Computed values

CaPdAgSn2 (space group I-4m2) | PET-OMat-S (machine-learned potential) (remark: without LO-TO splitting) | highest zone-center phonon 182 cm⁻¹
1T-HfTe2 (space group P-3m1) | optB88-vdW | density of states within about 0.2 eV of the Fermi level 0.204 states/eV per atom | mean Fermi velocity 3.649 10⁵ m/s | shear modulus (Hill average) 18.60 GPa | Young's modulus (Hill average) 45.54 GPa | elastic constant C11 79.22 GPa | elastic constant C12 16.97 GPa
Sr$_{2}$MnReO$_{6}$ (space group Fm$\bar{3}$m, no. 225), at 16 GPa | AM05 (remark: doubtful) | magnetic moment 0.09 μB per atom; vs measured: Sr2MnReO6 (double perovskite, P21/c) at ambient pressure: saturation moment per atom = 0.28 μB (4.2 K, at 5 T)
CaPdPO$_{6}$ (space group P312, no. 149), biaxially strained by -3.6% in the (0001) plane, cell otherwise fixed | HISS (remark: doubtful: the average over energy may be far from the value at the Fermi level itself, and can even change the other way) | density of states within about 0.2 eV of the Fermi level 0.459 states/eV per atom
Sc$_{3}$Au$_{4}$ (space group I4/mmm, no. 139) | MACE-MPA-0 (machine-learned potential) (remark: without LO-TO splitting) | highest zone-center phonon 205 cm⁻¹
H4MnO2Cl2 (space group C2/m), +3% uniaxial strain along [001] | CHGNet 0.3.0 (machine-learned potential) (remark: not the ground state; doubtful: it relaxed to a cell whose proportions differ from the given one's by over 8%) | volume 14.5 Å³ per atom; vs measured: unstrained H4MnO2Cl2 (C2/m): volume = 13.22 Å³/atom (diffraction)
SnS (space group P2$_{1}$/m, no. 11), using the SnSe cell parameters | hybrid DFT (HSE06) | computed smallest direct gap 1.653 eV | hole mass (harmonic mean over directions) 0.315 m_e; vs measured: unstrained SnS (orthorhombic, Pnma): smallest direct gap = 1.3 eV (bulk), hole mass = 0.95 m_e (density-of-states)
orthorhombic perovskite YScO$_{3}$, uniaxial strain ε = +1% along [100] | DFT (r2SCAN) | volume 12.4 Å³ per atom